Th<sub>2</sub>Fe<sub>17</sub> [R-3m, no. 166] by DFT-r2SCAN (remark: doubtful: it includes the strain energy of another functional's geometry) -> E<sub>f</sub> 0.09 eV/atom
Ga<sub>6</sub>N<sub>5</sub>P [P3m1, no. 156] by DFT-r2SCAN -> E<sub>f</sub> -0.47 eV/atom
Ga<sub>2</sub>Al [I4/mmm, no. 139] by DFT-PBE -> E<sub>f</sub> 0.04 eV/atom
PtSi [F-43m] by DFT (LDA) (remark: doubtful: it includes the strain energy of another functional's geometry) -> E<sub>f</sub> -0.34 eV/atom [experiment: PtSi (Pnma): formation enthalpy -120 kJ/mol (298.15 K)]
FeCoPd<sub>2</sub>B<sub>4</sub> [Pm, no. 6] by DFT-r2SCAN (remark: doubtful: it includes the strain energy of another functional's geometry) -> E<sub>f</sub> -0.09 eV/atom
CuAu-ordered Ga<sub>0.5</sub>Al<sub>0.5</sub>N by DFT-PBEsol -> E<sub>f</sub> -1.06 eV/atom
Al<sub>3</sub>PAs<sub>2</sub> [Imm2, no. 44] by PET-OMat-S (machine-learned potential) -> E<sub>f</sub> -0.53 eV/atom
ordered MgS<sub>0.5</sub>Se<sub>0.25</sub>Te<sub>0.25</sub> [Imma, no. 74], Imma order with 62% unlike pairs by PET-OMat-S (machine-learned potential) -> E<sub>f</sub> -1.16 eV/atom
Cr2F5 [C2/c] by DFT-PBEsol (remark: doubtful: it includes the strain energy of another functional's geometry) -> E<sub>f</sub> -2.40 eV/atom
NbSiC<sub>2</sub> [P3m1, no. 156] by MS2 (remark: doubtful: it includes the strain energy of another functional's geometry) -> E<sub>f</sub> 0.19 eV/atom
Pb<sub>2</sub>AlTaO<sub>6</sub> [P4/mmm, no. 123] by DFT-PBEsol -> E<sub>f</sub> -2.28 eV/atom
Ca<sub>2</sub>BiNbO<sub>6</sub> [I4/m, no. 87] by SevenNet-l3i5 (machine-learned potential) -> E<sub>f</sub> -2.33 eV/atom